Calculations on YH2Br (space group R-3m) with r2SCAN+rVV10 yield an electron effective mass m* of 0.84 m₀.

With r²SCAN, we obtain for AlInPd2 (space group Fm-3m) a calculated density of 9.27 g/cm3, a crystal binding energy relative to isolated atoms of 4.22 eV atom⁻¹ and an electronic DOS g(EF) of 0.298 per eV per atom.

Calculations on TiSnO3 (space group R3m) with r2SCAN+rVV10 yield a mean atomic volume of 12.5 Å3/atom.

With HSE06, we obtain for TiZrO4 (space group P2/c) a calculated smallest direct gap of 5.08 eV. As measured, TiZrO4 (alloy, Pbcn) has a band gap of 3.65 eV (diffuse reflectance at room temperature).

With r2SCAN, from the optical spectrum, we obtain for Ni2ZrP2 (space group I4/mmm) an intraband plasma frequency of 3.97 eV.

Calculations on HfNa2F6 (space group P4_2/mnm) with r²SCAN (remark: without LO-TO splitting) yield a highest-frequency Γ mode without LO–TO splitting of 596 cm-1.

Calculations on RhNb (space group P4/mmm) with r²SCAN yield a calculated density of 10.40 g/cm3, a signed distance to the hull of all other phases (positive above) of 0 meV per atom, a crystal binding energy relative to isolated atoms of 6.39 eV atom⁻¹ and an electronic DOS g(EF) of 0.79 per eV per atom.

With isotropic Eliashberg theory in PBEsol, we obtain for PbNiLa (space group I4_1md) an isotropic Eliashberg Tc of 2.3 K.

Calculations on YSBr (space group Pmmn) with derived from a calculation of effective masses (r2SCAN on HSE06+D3's structure, without spin-orbit coupling) yield an average in-plane hole effective mass (r2SCAN) of 0.40 m₀.

Calculations on Zn2Au5Rb2Cs (space group Amm2) with r2SCAN, from the optical spectrum yield an intraband plasma frequency of 2.23 eV.

Calculations on sulvanite-type TaCu3Te4 with r2SCAN+rVV10 yield a mean atomic volume of 25.7 Å3/atom.

With r2SCAN+rVV10, we obtain for ReWTe2 (space group P-6) a calculated density of 9.62 g/cm3, a signed distance to the hull of all other phases (positive above) of 74 meV per atom, a crystal binding energy relative to isolated atoms of 5.40 eV atom⁻¹ and an electronic DOS g(EF) of 0.34 per eV per atom.